First-principles data

According to r²SCAN+U, CuFeHf₂O₆ (P2₁/c, #14) has an atomic volume of 12.2 Å3/atom. At the r²SCAN+rVV10 level, Cs₉TaAs₈I₆ (P4, #75) shows an atomic volume of 43.8 Å3/atom. At the r2SCAN meta-GGA level, Ba3Mg4Hg2Bi6 (C2/m) shows an atomic volume of 34.6 Å3/atom. At the r²SCAN+U level, MgPdV₂O₆ (P1̄, #2) shows an atomic volume of 11.4 Å3/atom. At the r2SCAN meta-GGA level, Ba2NiZn2P3 (P63/mmc) shows an atomic volume of 22.1 Å3/atom. At the r²SCAN+rVV10 level, Pb₃ZrO₅ (Pca2₁, #29) shows an atomic volume of 17.1 Å3/atom. At the r²SCAN+rVV10 level, CdTe (Pm3̄n, #223) shows an atomic volume of 43.3 Å3/atom. When CdTe (F-43m) is measured, the volume is 34.01 Å³/atom (diffraction). According to r2SCAN meta-GGA, ZrSi₆ (I4₁/amd, #141) has an atomic volume of 18.8 Å3/atom. According to r²SCAN+rVV10, InSnBSe5 (P-1) has an atomic volume of 25.2 Å3/atom. At the r²SCAN+rVV10 level, PtCu₂P₂ (Cmc2₁, #36) shows an atomic volume of 14.1 Å3/atom. At the r2SCAN meta-GGA level, Mn2Pd (Cmmm) shows an atomic volume of 14.8 Å3/atom. According to r2SCAN meta-GGA, HgCrO4 (P21/c) has an atomic volume of 14.5 Å3/atom.